Simulation summary

* chalcopyrite MgSiP2 (space group I-42d, #122), +1% [100] uniaxial strain: DFT-r2SCAN volume 21 Å³/atom; vs experimental value: unstrained MgSiP2 (I-42d): volume = 20.65 Å³/atom (diffraction)
* Pb3BaSe4 (space group Cmmm, #65): DFT-r2SCAN volume 31 Å³/atom
* HfP2 (space group P6/mmm, #191): HISS volume 16 Å³/atom
* ScCdNi4 (space group F-43m), -1% uniaxial strain along [001]: DFT-r2SCAN volume 13 Å³/atom
* Cd6S3Se2Te (space group R3m, #160): Stillinger-Weber (force field) volume 27 Å³/atom
* Bi2AgK2Rb3 (space group R-3m, #166): DFT-HSE06 volume 42 Å³/atom
* BeLiAs (space group P4/nmm, #129), +1.5% (100) biaxial strain: PET-OMat-S (machine-learned potential) volume 15 Å³/atom; vs experimental value: unstrained BeLiAs (P4/nmm): volume = 14.57 Å³/atom (diffraction)
* CoMn (space group Pmma, #51), +0.5% (001) biaxial strain: optB88-vdW volume 10 Å³/atom
* LaCaNaBr6 (space group P3, #143): r2SCAN+SOC volume 28 Å³/atom
* AlLaSi (space group I41md, #109): DFT-PBEsol volume 22 Å³/atom
* B2NP (space group P-4m2, #115), -1.2% (110) biaxial strain: DFT-r2SCAN volume 8 Å³/atom
* Cu3Au-type Cu3Pt: PET-OMAD-S (machine-learned potential) volume 12 Å³/atom
* H2As2ZrO6 (space group P-3m1, #164): SevenNet-l3i5+D3(BJ) (machine-learned potential) volume 15 Å³/atom
* Cu4AgNb (space group F-43m, #216): optB88-vdW volume 14 Å³/atom
* PdPbS4 (space group C2/m): r2SCAN+D3(BJ) volume 21 Å³/atom
* Al5Ir (space group Pmmm, #47): PET-OMat-S (machine-learned potential) volume 15 Å³/atom